Computed values

K3AuSeS in R3c by SOGGA11 (remark: doubtful: it includes the strain energy of another functional's geometry) -> ΔE$_{f}$ -0.73 eV per atom
YSc5WO12 in P1, -1% biaxial strain in the (001) plane by r2SCAN -> lowest optical-branch frequency at the BZ center (negative for an imaginary mode) 131.5 cm⁻¹, one-third of the trace of the high-frequency dielectric tensor 4.701, orientationally averaged refractive index in the long-wavelength limit 2.168
monoclinic Mg$_{4}$ZnCdS$_{6}$ in C2/m, at 20 gigapascals by HSE06 -> calculated direct band gap 2.898 eV
In3NbS4 in I-43m by r2SCAN (remark: without LO-TO splitting) -> highest phonon wavenumber at q = 0 (without LO–TO splitting) 423 cm⁻¹
ZrMn2S6 in P-3m1 by LDA (remark: doubtful: it includes the strain energy of another functional's geometry) -> ΔE$_{f}$ -0.88 eV per atom
cubic La$_{2}$ZnGe in Fm-3m by HSE06 -> calculated E$_{gap}$ 0.00 eV
tetragonal PbNbNO$_{2}$ in I4cm by r2SCAN (remark: doubtful) -> CBM effective mass 0.70 m_0
tetragonal Ta$_{5}$Mo$_{2}$ in I4/mmm by LDA -> electronic DOS in a window of about ±0.2 eV centered on the Fermi energy 1.018 states/eV per atom
tetragonal Cu$_{4}$TiSe$_{4}$ in I-42m by HSE06 -> calculated E$_{gap}$ 2.09 eV; vs measured: Cu4TiSe4 (cubic, sulvanite-related 2x2x2 superstructure, F-43c): band gap 1.15 eV (film, spectroscopic ellipsometry)
monoclinic Zn$_{2}$BN$_{2}$Cl in C2/c by PBEsol -> calculated E$_{gap}$ 2.43 eV
hexagonal AuCuGa$_{2}$O$_{4}$ in P-6m2 by r2SCAN -> CBM effective mass 0.46 m_0
monoclinic YAl$_{3}$Hf$_{2}$N$_{4}$ in Cm by HSE06+D3(BJ) -> ΔE$_{f}$ -1.13 eV per atom